Computed values

[DFT-r2SCAN] O2 Pb1 Sr1 [No. 59], on the lattice of SrSnO2: lowest optical phonon frequency at Γ (imaginary shown as negative) = 22.96 cm-1, mean high-frequency relative permittivity = 4.570, polarization-averaged long-wavelength refractive index = 2.138
[DFT-r2SCAN] F6 Li2 Sn1 [No. 162] (remark: without LO-TO splitting): highest-frequency Γ mode without LO–TO splitting = 572 cm-1
[DFT-HSE06] Mg2 Sc2 Zr1 [No. 139]: N(E) within ~0.2 eV of EF = 0.627 states/eV per atom
[DFT-r2SCAN] Hg1 W8 [No. 139], +1.2% uniaxial strain along [001]: average transverse strain = -0.397 %
[DFT-r2SCAN] Li2 S1 Se2 Sn1 [No. 44] (remark: doubtful): me* = 0.33 mₑ
[HSE12] Ga1 V1 [No. 63], on the lattice of TaGa: calculated E_gap = 0.0 eV; vs experimental value: unstrained Ga1 V1 (phase not stated): band gap 0 eV (a metal, no gap)
[DFT-r2SCAN] SrCu2O3 [Pmmn], -1.5% uniaxial strain along [001] (remark: doubtful: the result may have an error that comes from the set-up or the analysis; without LO-TO splitting): highest-frequency Γ mode without LO–TO splitting = 591 cm-1
[revPBE0] O4 Si1 Sn1 [No. 65]: calculated lowest direct band-gap energy E_dir = 4.896 eV
[DFT (LDA)] Si1 Ti5 [No. 65]: N(E) within ~0.4 eV of EF = 1.345 states/eV per atom
[vdW-DF3-opt1] Nb [R-3m]: N(E) within ~0.2 eV of EF = 1.483 states/eV per atom, ⟨vF⟩ = 5.709 10⁵ m/s
[DFT-r2SCAN] As1 Bi1 Mg1 O4 [No. 8] (remark: doubtful): direction-averaged hole mass mh (harmonic mean) = 3.418 mₑ
[optB88-vdW] HgInAlTe4 [I-4]: calculated E_gap = 0.8 eV
[r2SCAN+D3(BJ)] I4Br3F [Imm2]: direction-averaged hole mass mh (harmonic mean) = 2.430 mₑ, frequency of the highest optical mode at Γ in the computed cell = 291.1 cm-1, ΔE_mix vs. Cmcm IBr and Cmcm IF = -1.581 meV per atom
[PET-OMAD-S+D3(BJ) (machine-learned potential)] Mo1 S4 W1 [No. 187], -2% uniaxial strain along [11-20]: volume per atom = 16 Å³ per atom
[DFT (LDA)] Se1 Te1 Zn2 [No. 115], +1% uniaxial strain along [001]: volume per atom = 24 Å³ per atom
[HSE06+D3] hexagonal GaTe [No. 194] (remark: without LO-TO splitting): highest-frequency Γ mode without LO–TO splitting = 289 cm-1; vs experimental value: GaTe (P63/mmc): highest zone-centre phonon 287.3 cm⁻¹ (film, 9 nm, Raman)